{"formula": "rhombohedral ScInN2", "sg": "R-3m, rhombohedral", "case": "-1.2% (0001) biaxial strain", "xc": "DFT-PBEsol", "remark": "without LO-TO splitting", "ω_max(Γ) [cm⁻¹]": 595}
{"formula": "Ba2ZrTiO6", "sg": "P4/mmm", "case": "+1% biaxial strain in the (100) plane", "xc": "rigid-ion Morse (force field)", "remark": "without LO-TO splitting", "ω_max(Γ) [cm⁻¹]": 910}
{"formula": "Pb2NbSnO6", "sg": "P4/mmm", "xc": "DFT-PBE", "remark": "without LO-TO splitting", "ω_max(Γ) [cm⁻¹]": 606}
{"formula": "Sr2TiNbO6", "sg": "P4/mmm", "xc": "MACE-MPA-0 (machine-learned potential)", "remark": "without LO-TO splitting", "ω_max(Γ) [cm⁻¹]": 562}
{"formula": "monoclinic Sc2InAlN4", "sg": "Cm, monoclinic", "case": "at p = 2.5 GPa", "xc": "DFT-PBE", "remark": "without LO-TO splitting", "ω_max(Γ) [cm⁻¹]": 640}
{"formula": "hexagonal MgS", "sg": "P63mc, hexagonal", "case": "at p = 1.5 GPa", "experimental value": "MgS (Fm-3m) at ambient pressure: highest zone-centre phonon 240 cm⁻¹ (infrared spectroscopy)", "xc": "DFT-PBEsol", "remark": "without LO-TO splitting", "ω_max(Γ) [cm⁻¹]": 427}
{"formula": "KRbAu2", "sg": "Fm-3m", "xc": "DFT-r2SCAN", "remark": "without LO-TO splitting", "ω_max(Γ) [cm⁻¹]": 103}
{"formula": "hexagonal CdTe", "sg": "P63mc, hexagonal", "experimental value": "CdTe (F-43m): highest zone-centre phonon 141 cm⁻¹ (Raman scattering)", "xc": "Stillinger-Weber (force field)", "remark": "without LO-TO splitting", "ω_max(Γ) [cm⁻¹]": 170}
{"formula": "ZrC", "sg": "P63/mmc", "xc": "DFT-r2SCAN", "remark": "without LO-TO splitting", "ω_max(Γ) [cm⁻¹]": 615}
{"formula": "tetragonal NiCuAl2", "sg": "P4/mmm, tetragonal", "xc": "MACE-MPA-0 (machine-learned potential)", "remark": "without LO-TO splitting", "ω_max(Γ) [cm⁻¹]": 328}
{"formula": "orthorhombic CoPt2Ni", "sg": "Pmmm, orthorhombic", "xc": "MACE-MPA-0 (machine-learned potential)", "remark": "without LO-TO splitting", "ω_max(Γ) [cm⁻¹]": 206}
{"formula": "HfSeTe", "sg": "P2/m", "case": "+1.2% uniaxial strain along [100]", "xc": "MACE-MPA-0+D3(BJ) (machine-learned potential)", "remark": "without LO-TO splitting", "ω_max(Γ) [cm⁻¹]": 191}